{"formula": "Pt-In compound Pt2In", "sg": "I4/mmm", "case": "external pressure of 15 GPa", "xc": "r2SCAN", "V/N [Å³ per atom]": 15.6}
{"formula": "Sr3LaRuZnO8", "sg": "Amm2", "case": "(100) plane strained biaxially by +1.6%", "xc": "HSE06", "calculated E_gap [eV]": 2.46}
{"formula": "CaCuO2 (calcium copper oxide)", "sg": "P21/m", "case": "external pressure of 6 GPa", "xc": "r2SCAN", "density of states N(E) averaged over approximately EF ± 0.2 eV [states/eV per atom]": 0.229}
{"formula": "Co-Pd-Ni-Cu compound CoPd4Ni2Cu", "sg": "P4mm", "xc": "HSE06", "remark": "doubtful: it relaxed to a cell whose proportions differ from the given one's by over 8%", "V/N [Å³ per atom]": 13.7}
{"formula": "Cu3Al", "sg": "P63/mmc", "xc": "r2SCAN", "formation energy from the elements [eV/atom]": -0.20, "measured": "Cu3Al (phase not stated): formation enthalpy -16.8 kcal/mol (298 K)"}
{"formula": "α-tellurium dioxide", "sg": "P41212", "xc": "HSE06", "V/N [Å³ per atom]": 15.2, "measured": "volume 14.66 Å³/atom (diffraction)"}
{"formula": "Cu2CdGeSeS3", "sg": "Cm", "case": "ordered, space group Cm, 50% unlike pairs", "xc": "PBEsol", "V/N [Å³ per atom]": 20.2}
{"formula": "GaGe (gallium germanide)", "sg": "F-43m", "xc": "rSCAN", "V/N [Å³ per atom]": 23.5}
{"formula": "TaTi2S2Se4", "sg": "Cm", "xc": "rVV10", "lowest zone-center optical phonon frequency (negative if imaginary) [cm-1]": 75.43}
{"formula": "ordered CsRbAuP0.5As0.5", "sg": "Pm", "xc": "LDA", "remark": "doubtful", "average electron effective mass [m₀]": 0.43}
{"formula": "ordered Ga0.5Al0.5Sb0.5As0.5", "sg": "Pmm2", "xc": "r2SCAN", "onset of the high-absorption region (α ≥ 10/μm) [eV]": 1.984, "optical reflectance for 589 nm light [%]": 37.26, "index of refraction at 589 nm": 4.030, "extinction coefficient κ (λ = 589 nm)": 0.627, "index of refraction at 193 nm": 1.058, "extinction coefficient κ (λ = 193 nm)": 2.530}
{"formula": "ordered CdGe0.5Si0.5As2", "sg": "P1", "xc": "PBEsol", "density of states N(E) averaged over approximately EF ± 0.4 eV [states/eV per atom]": 0.214}
{"formula": "Li4Au3Sb", "sg": "I4/mmm", "xc": "HSE12s", "calculated E_gap [eV]": 0.00}
{"formula": "CuPd4Se", "sg": "C2/m", "xc": "HSE06", "remark": "doubtful: it includes the strain energy of another functional's geometry", "formation energy from the elements [eV/atom]": -0.21}
{"formula": "simple cubic arsenic", "xc": "HSE06", "calculated E_gap [eV]": 0.00, "measured": "As (amorphous): band gap 1.18 eV (300 K)"}
{"formula": "Zn3Pb2S4Se", "sg": "I-4m2", "xc": "r2SCAN", "formation energy from the elements [eV/atom]": -0.69}
{"formula": "C6N6O3", "sg": "P21", "case": "+2.25% biaxial strain in the (001) plane", "xc": "PBEsol+D3", "remark": "doubtful: the cell may not be fully relaxed", "average electron effective mass [m₀]": 2.98}
{"formula": "MgHgZn2Te4", "sg": "Ama2", "xc": "PBEsol", "average electron effective mass [m₀]": 0.07}
{"formula": "Pb4SSeTe2", "sg": "C2", "xc": "r2SCAN", "remark": "doubtful", "hole conductivity effective mass (directional harmonic mean) [m₀]": 0.138}
{"formula": "Ir3Te4 (iridium telluride)", "sg": "R-3m", "case": "(11-20) plane strained biaxially by -1.6%", "xc": "r2SCAN", "V/N [Å³ per atom]": 23.4}
{"formula": "In4Ga2Se5S", "sg": "P3m1", "case": "at 4 GPa", "xc": "HSE06+D3", "average electron effective mass [m₀]": 0.13}
{"formula": "ZnNiN", "sg": "P4/mmm", "case": "on the lattice of MgNiN", "xc": "WC", "remark": "doubtful: the average over energy may be far from the value at the Fermi level itself, and can even change the other way", "density of states N(E) averaged over approximately EF ± 0.2 eV [states/eV per atom]": 0.751}
{"formula": "EuCuTeF", "sg": "P4/nmm", "xc": "PBEsol", "maximum spin magnetic moment on a single atom [Bohr magnetons]": 6.761}
{"formula": "Al6Si5 (aluminum silicide)", "sg": "R-3c", "case": "uniaxial [0001] strain of +2%, laterally clamped", "xc": "LDA", "average electron effective mass [m₀]": 0.23}
{"formula": "B2 NiMn", "sg": "Pm-3m", "case": "-2% [001] uniaxial strain", "xc": "PBEsol", "density of states N(E) averaged over approximately EF ± 0.2 eV [states/eV per atom]": 0.750, "mean Fermi speed [10⁵ m/s]": 3.377, "spin polarization near the Fermi level [%]": -62.74, "maximum spin magnetic moment on a single atom [Bohr magnetons]": 3.420, "tension-positive uniaxial stress [GPa]": -0.331}
{"formula": "In3Se3S", "sg": "R-3m", "xc": "r2SCAN", "density of states N(E) averaged over approximately EF ± 0.4 eV [states/eV per atom]": 0.324, "GH [GPa]": 11.16, "Hill-averaged Young's modulus [GPa]": 31.35, "elastic stiffness c11 [GPa]": 72.01, "elastic stiffness c12 [GPa]": 43.91, "elastic stiffness c13 [GPa]": 44.12}
{"formula": "ordered Zr0.5Ti0.5S0.5Se1.5", "sg": "Pm", "xc": "vdW-DF2", "remark": "doubtful: it includes the strain energy of another functional's geometry", "formation energy from the elements [eV/atom]": -1.34}
{"formula": "SrMg4O5", "sg": "C2/m", "case": "+4.5% biaxial strain in the (001) plane, other dimensions held", "xc": "PBEsol", "calculated direct gap Eg,dir [eV]": 2.897}
{"formula": "MgZrPdAg", "sg": "F-43m", "xc": "r2SCAN", "V/N [Å³ per atom]": 18.1}
{"formula": "Ti-Rh-Ag-Sn compound TiRhAgSn", "sg": "F-43m", "xc": "PET-MAD-S 1.6 (machine-learned potential)", "formation energy from the elements [eV/atom]": -0.33}
{"formula": "lanthanum copper oxyselenide", "sg": "P4/nmm", "xc": "HSE06", "average electron effective mass [m₀]": 0.37}
{"formula": "CsKTeF6", "sg": "P312", "xc": "HSE06", "V/N [Å³ per atom]": 24.3}